First-principles data

compound & symmetry & system & measured & functional & remark & result \\
\hline
AlCr4GeC2 & P-6m2 & - & - & PBE & doubtful: it includes the strain energy of another functional's geometry & formation energy -0.14 eV/atom \\
MgSiO3 & C2/m & pressurized to 6 GPa & MgSiO3 (Pbca) at ambient pressure: volume = 10.39 Å³/atom (diffraction) & SevenNet-l3i5 (machine-learned potential) & - & volume 9.8 Å³/atom \\